- tetragonal Li4GaH4 (I4/m, no. 87): PBEsol theoretical density 1.937 g/cm3, average nearest-neighbor distance 1.962 Å, unit-cell parameter a 6.750 Å, c-axis length 3.821 Å, average of the 4 shortest interatomic distances from the Ga site 2.334 Å
- TiTa2Si6 (C222): r²SCAN electronic density of states near the Fermi level (within about 0.2 eV) 0.224 states/eV per atom
- orthorhombic VNbN2 (Pmm2, no. 25): PBEsol theoretical density 7.472 g/cm3, average nearest-neighbor distance 2.114 Å, unit-cell parameter a 2.750 Å, lattice parameter b 2.838 Å, c-axis length 4.893 Å, average of the 6 shortest interatomic distances from the V site 2.107 Å
- Hf3Nb3Al2C4 (P3m1), at 4 GPa: PBEsol theoretical electronic band gap 0.00 eV
- tetragonal SrFeNO2 (P4/mmm, no. 123), -1% equibiaxial strain in (001): PBE unit-cell parameter a 3.957 Å, c-axis length 3.612 Å, theoretical density 5.565 g/cm3, average nearest-neighbor distance 2.049 Å, d_min(N–first shell) 1.806 Å, longest N–neighbour distance in the first coordination sphere 1.806 Å
- cubic K2TaNbO6 (Fm-3m, no. 225): PBE volume 13.0 Å^3/atom
- trigonal HgZnSSe (P3m1, no. 156): HSE06 theoretical electronic band gap 0.82 eV
- rhombohedral NaPO3 (R3m, no. 160): HSE06@PBE theoretical electronic band gap 4.66 eV
- trigonal SnSi3 (P3m1, no. 156), uniaxial [1-100] strain of +3.6%: LDA (remark: without LO-TO splitting) maximum zone-center phonon frequency (no LO-TO splitting) 463 1/cm
- monoclinic HfPtS4 (P2/m, no. 10): r2SCAN+D3(BJ) effective mass of electrons 0.44 m_0
- WC-type NbN, uniaxial [0001] strain of -0.5%: PBE volume 11.1 Å^3/atom; vs measured: unstrained NbN (P-6m2): volume = 10.44 Å³/atom (diffraction)
- TlI (Cmcm): r²SCAN melting point 538.3 K; vs measured: melting point = 440 °C